compound, symmetry, system, expt., theory, result
NbFeS4, "P-6m2, no. 187", FM ordering, -, PBE+D3(BJ), unit-cell edge length a 3.232 Å; c-axis length 11.39 Å; crystallographic density Dx 4.465 g/cc; mean nearest-neighbour distance 2.370 Å
VTiO4, "Cmmm, no. 65", (100) in-plane biaxial strain of +0.8%, -, GGA-PBEsol, unit-cell edge length a 6.421 Å; unit cell dimension b 6.553 Å; c-axis length 2.898 Å; crystallographic density Dx 4.434 g/cc; mean nearest-neighbour distance 1.927 Å; shortest O–neighbor distance in the first coordination shell 1.922 Å
ZnCdO2, "P3m1, no. 156", under 20 GPa, -, GGA-PBEsol, unit-cell edge length a 3.162 Å; crystallographic density Dx 7.179 g/cc; mean nearest-neighbour distance 1.957 Å; shortest Zn–neighbor distance in the first coordination shell 1.856 Å; first-shell Zn bond distance (max.) 1.929 Å; volumetric change -12.57 %
In2Au4Rb, "I4/mcm, no. 140", -, "a = 8.835, c = 8.274 Å (293 K, diffraction)", r²SCAN, unit-cell edge length a 8.987 Å; c-axis length 8.266 Å; crystallographic density Dx 10.97 g/cc; mean nearest-neighbour distance 2.852 Å; shortest In–neighbor distance in the first coordination shell 2.771 Å; first-shell In bond distance (max.) 2.974 Å
AlBN2, "P3m1, no. 156", (0001) in-plane biaxial strain of -1.2%, -, GGA-PBEsol, unit-cell edge length a 2.817 Å; c-axis length 4.685 Å; crystallographic density Dx 3.394 g/cc; mean nearest-neighbour distance 1.635 Å; shortest Al–neighbor distance in the first coordination shell 1.790 Å; first-shell Al bond distance (max.) 1.890 Å
TaSbO5, "I4mm, no. 107", -, -, GGA-PBE, unit-cell edge length a 5.323 Å; c-axis length 9.296 Å; crystallographic density Dx 4.825 g/cc; mean nearest-neighbour distance 1.908 Å; shortest Ta–neighbor distance in the first coordination shell 1.869 Å; first-shell Ta bond distance (max.) 1.935 Å
VNaK2O3, "P4_2/mnm, no. 136", -, -, PBE+U, unit-cell edge length a 9.605 Å; c-axis length 5.311 Å
BiSb, P2/c, -1% biaxial strain in the (001) plane, "unstrained BiSb (R-3m): density 8.392 g/cm³ (284.15 K, specific gravity of Bi-Sb alloy)", GGA-PBEsol, unit-cell edge length a 4.505 Å; unit cell dimension b 8.780 Å; c-axis length 7.672 Å; crystallographic density Dx 8.652 g/cc; mean nearest-neighbour distance 2.961 Å; shortest Sb–neighbor distance in the first coordination shell 2.925 Å
Bi-II, -, -, Bi (phase not stated): density 9.8 g/cm³ (solid phase), GGA-PBEsol, unit-cell edge length a 6.959 Å; unit cell dimension b 6.280 Å; c-axis length 3.305 Å; crystallographic density Dx 10.71 g/cc; mean nearest-neighbour distance 3.228 Å; β (conventional cell) 116.2 deg
Fe5Co3, "Cmm2, no. 35", under 12 GPa, -, GGA-PBEsol, unit-cell edge length a 2.737 Å; unit cell dimension b 3.884 Å; c-axis length 15.51 Å; crystallographic density Dx 9.183 g/cc; mean nearest-neighbour distance 2.371 Å; average distance from the Co site to its 8 nearest neighbors 2.373 Å
V2ZnBa6O12, "C2/m, no. 12", -, -, PBE+U, unit-cell edge length a 17.37 Å; unit cell dimension b 5.772 Å; c-axis length 7.173 Å; β (conventional cell) 113.8 deg
BiSb3Te6, -, sheet, -, GGA-PBE, unit-cell edge length a 4.329 Å; unit cell dimension b 7.511 Å; mean nearest-neighbour distance 3.037 Å; geometric thickness (center to center of the outermost atoms) 7.468 Å
double perovskite TaHoEu2O6, -, -, -, PBE+U, unit-cell edge length a 5.829 Å; unit cell dimension b 5.919 Å; c-axis length 10.11 Å; β (conventional cell) 125.0 deg
Zn3As2, "Pn-3m, no. 224", -, "a = 5.81 Å (diffraction); Zn3As2 (α, I41cd): density 5.578 g/cm³", GGA-PBEsol, unit-cell edge length a 5.839 Å; crystallographic density Dx 5.771 g/cc; mean nearest-neighbour distance 2.528 Å
Zn7MgO8, "Pm, no. 6", uniaxial strain ε = -0.8% along [010], -, GGA-PBE, unit-cell edge length a 5.697 Å; unit cell dimension b 3.259 Å; c-axis length 10.58 Å; crystallographic density Dx 5.156 g/cc; mean nearest-neighbour distance 1.993 Å; shortest Mg–neighbor distance in the first coordination shell 1.977 Å
AgLiCSe3, "Cc, no. 9", under 1.5 GPa, -, GGA-PBEsol, unit-cell edge length a 10.70 Å; unit cell dimension b 6.277 Å; c-axis length 7.688 Å; crystallographic density Dx 5.104 g/cc; mean nearest-neighbour distance 2.091 Å; shortest Li–neighbor distance in the first coordination shell 2.577 Å
Ag7Cr5O12, "C2, no. 5", -, -, PBE+U, unit-cell edge length a 6.316 Å; unit cell dimension b 9.259 Å; c-axis length 9.996 Å; β (conventional cell) 99.10 deg
TiHfSe2Te2, -, atomically thin sheet, -, GGA-PBE, unit-cell edge length a 3.722 Å; unit cell dimension b 6.551 Å; mean nearest-neighbour distance 2.678 Å; geometric thickness (center to center of the outermost atoms) 3.632 Å; shortest Ti–neighbor distance in the first coordination shell 2.599 Å; first-shell Ti bond distance (max.) 2.799 Å
CsNiCl3-type CdCsBr3, -, -, "a = 7.675, c = 6.722 Å (X-ray diffraction), density 4.77 g/cm³ (hexagonal)", GGA-PBEsol, unit-cell edge length a 7.621 Å; c-axis length 6.700 Å; crystallographic density Dx 4.780 g/cc; mean nearest-neighbour distance 2.974 Å
Mg2MnV2O8, C2/c, -, -, PBE+U, unit-cell edge length a 18.68 Å; unit cell dimension b 5.969 Å; c-axis length 5.037 Å; β (conventional cell) 90.10 deg
NiHoAs, "P6_3/mmc, no. 194", -, -, GGA-PBE, unit-cell edge length a 4.053 Å; c-axis length 15.21 Å
In2SeS, "P-6m2, no. 187", -, -, PBE+D3(BJ), unit-cell edge length a 3.957 Å; c-axis length 16.34 Å; crystallographic density Dx 5.106 g/cc; mean nearest-neighbour distance 2.598 Å
SnGe4STe4, "R3m, no. 160", -, -, rVV10, unit-cell edge length a 4.249 Å; c-axis length 55.17 Å; crystallographic density Dx 5.497 g/cc; mean nearest-neighbour distance 2.854 Å
GaIn3Te2Se2, "P3m1, no. 156", (0001) in-plane biaxial strain of +0.8%, -, r2SCAN+D3(BJ), unit-cell edge length a 4.137 Å; c-axis length 17.14 Å; crystallographic density Dx 5.409 g/cc; mean nearest-neighbour distance 2.691 Å; shortest Te–neighbor distance in the first coordination shell 2.801 Å; first-shell Te bond distance (max.) 2.804 Å